{"compound": "C2H10N2OTe3W", "space_group": "P21/c, #14", "method": "rVV10", "V/N [Å³/atom]": 14.4}
{"compound": "GeSi5", "space_group": "P-3m1", "method": "LAK", "V/N [Å³/atom]": 20.9}
{"compound": "C5H5Cl3Hf", "space_group": "P21/m, #11", "system": "at 1.5 GPa", "method": "r²SCAN+D3(BJ)+SOC", "V/N [Å³/atom]": 13.3}
{"compound": "cubic strontium stannate", "space_group": "Pm-3m, #221", "method": "BLYP+D3(BJ)", "V/N [Å³/atom]": 14.0, "measured": "SrSnO3 (Pnma): volume 13.07 Å³/atom (diffraction)"}
{"compound": "GeSi5Sn6", "space_group": "P3m1, #156", "system": "-0.75% biaxial strain in the (11-20) plane", "method": "GFN1-xTB (tight binding)", "V/N [Å³/atom]": 27.4}
{"compound": "AgCuSe2", "space_group": "P21/c", "method": "MACE-MPA-0 (machine-learned potential)", "V/N [Å³/atom]": 21.3}
{"compound": "NbMn8Ni3", "space_group": "P3m1", "method": "r2SCAN", "remark": "doubtful", "V/N [Å³/atom]": 12.9}
{"compound": "Ca2Ir4Si3Ta", "space_group": "P-4m2, #115", "method": "MS-B86bl", "V/N [Å³/atom]": 17.6}
{"compound": "Cr5V3", "space_group": "P4/mmm, #123", "method": "PBEsol", "V/N [Å³/atom]": 11.7}
{"compound": "Cu5F4H", "space_group": "R-3m, #166", "method": "PET-MAD-S 1.6 (machine-learned potential)", "V/N [Å³/atom]": 9.9}
{"compound": "Y2CoCuO6", "space_group": "R-3", "method": "PBEsol", "V/N [Å³/atom]": 10.4}
{"compound": "Ag2BaP2Sr", "space_group": "P-3m1, #164", "method": "MS-PBEl", "V/N [Å³/atom]": 25.1}
{"compound": "chalcopyrite copper gallium selenide", "method": "r2SCAN", "V/N [Å³/atom]": 21.8, "measured": "volume 21.76 Å³/atom (293 K, diffraction)"}
{"compound": "ScPdCu3Ni", "space_group": "R3m", "system": "+1% biaxial strain in the (0001) plane", "method": "PBEsol", "V/N [Å³/atom]": 13.2}
{"compound": "CoCuTiZn", "space_group": "F-43m, #216", "method": "PET-OMat-S (machine-learned potential)", "V/N [Å³/atom]": 12.9}
{"compound": "BeGa2Te4", "space_group": "I-4, #82", "system": "+2% biaxial strain in the (001) plane", "method": "PBEsol", "V/N [Å³/atom]": 28.4}
{"compound": "C6H12N2O8", "space_group": "P-1, #2", "system": "at 2 GPa", "method": "PET-OMat-S+D3(BJ) (machine-learned potential)", "V/N [Å³/atom]": 7.9, "measured": "C6H12N2O8 (P-1) at ambient pressure: volume 8.99 Å³/atom (120 K, diffraction)"}
{"compound": "CdHg3Zn4Se8", "space_group": "P3m1", "method": "r²SCAN+rVV10", "V/N [Å³/atom]": 25.5}
{"compound": "HgMg2Sc", "space_group": "I4/mmm, #139", "method": "r2SCAN", "V/N [Å³/atom]": 21.4}
{"compound": "Au2CuLa2", "space_group": "C2/m, #12", "method": "r2SCAN", "V/N [Å³/atom]": 24.7}
{"compound": "scandium(III) selenide", "space_group": "Immm, #71", "method": "MACE-MPA-0 (machine-learned potential)", "V/N [Å³/atom]": 32.7}
{"compound": "MnNbO3", "space_group": "R-3, #148", "method": "PBEsol", "V/N [Å³/atom]": 11.1}
{"compound": "GeO6SiSn", "space_group": "P1, #1", "system": "+1.6% biaxial strain in the (010) plane", "method": "rigid-ion Morse (force field)", "V/N [Å³/atom]": 16.6}
{"compound": "CoFePt2", "space_group": "P4/mmm, #123", "method": "PET-OMat-S (machine-learned potential)", "V/N [Å³/atom]": 13.7}